r2SCAN run on Al1 O4 W1 (I4_1md, No. 109) finished: volume = 10.0 Å^3/atom; vs experimental value: Al1 O4 W1 (C2/m): volume = 9.78 Å³/atom (diffraction)
r2SCAN run on Ag2SiO5 (P1) finished: E_f = -1.16 eV per atom
r2SCAN run on Co1 Mn1 Si4 (P4/mmm, No. 123) finished: crystallographic density Dx = 5.04 g/cm^3, energy above the lowest-energy combination of other phases = 69 meV atom⁻¹, cohesive energy (E_coh) = 4.69 eV per atom, density of states at the Fermi level = 0.19 per eV per atom
r2SCAN run on Be12 O21 Sb4 (P31m, No. 157) finished: crystallographic density Dx = 4.53 g/cm^3, energy above the lowest-energy combination of other phases = 17 meV atom⁻¹, cohesive energy (E_coh) = 5.53 eV per atom
r2SCAN+U+rVV10 run on Br1 Cl2 Fe1 (C2/c, No. 15) finished: incompressibility = 12 GPa
r2SCAN run on B20 iron germanide (P2_13, No. 198) finished: crystallographic density Dx = 8.10 g/cm^3, energy above the lowest-energy combination of other phases = 164 meV atom⁻¹, cohesive energy (E_coh) = 4.16 eV per atom, density of states at the Fermi level = 0.30 per eV per atom
r2SCAN+U run on Co1 Ir2 Ni1 O6 (P2/m, No. 10) finished: E_f = -1.01 eV per atom
r2SCAN+rVV10 run on F8 In1 Ta1 (P321, No. 150) finished: E_f = -3.23 eV per atom
r2SCAN+U run on Cr1 F4 Zn1 (P2_1/c, No. 14) (remark: the magnetic order is undecided) finished: largest atomic magnetic moment = 3.14 μ_B, net magnetization = 0.63 T, energy advantage of parallel spin alignment over the best alternative arrangement = 0.0 meV per magnetic atom
r2SCAN run on SrSc2O2 (P4/nmm) finished: calculated band gap Eg = 0.00 eV
HSE06+D3 run on Ag1 Sb1 Te3 (C2/m, No. 12) finished: volume = 27.6 Å^3/atom
r2SCAN+rVV10 run on Pd1 S6 Ta1 Y2 (P2_1/c, No. 14) finished: E_f = -1.59 eV per atom